compound & symmetry & functional & atomic volume [A^3/atom] & experiment \\
\hline
lanthanum gold oxide (La$_3$AuO$_4$) & P4/mmm, tetragonal & DFT (r2SCAN) & 19.9 & - \\
Co$_2$TaSbO$_6$ & P$\bar{3}$, trigonal & r2SCAN+U+rVV10 & 12.9 & - \\
hafnium tin oxide (Hf$_3$Sn$_5$O$_{16}$) & C2, monoclinic & r2SCAN+rVV10 & 11.9 & - \\
CsNdTe2 & P63/mmc & vdW-DF-cx & 40.1 & CsNdTe2 (R-3m): volume = 40.78 Å³/atom (diffraction) \\
CsNiGe$_2$Te$_6$ & P312, trigonal & r2SCAN+rVV10 & 35.6 & - \\
Na2SrMg(PO4)2 & C2/c & DFT (r2SCAN) & 11.6 & Na2SrMg(PO4)2 (P21/c): volume = 11.61 Å³/atom (diffraction) \\
Rh-Ir-Cu compound Rh$_2$Ir$_2$Cu & P$\bar{3}$m1, trigonal & DFT (r2SCAN) & 13.6 & - \\
InBrF$_2$ & Cc, monoclinic & r2SCAN+rVV10 & 18.5 & - \\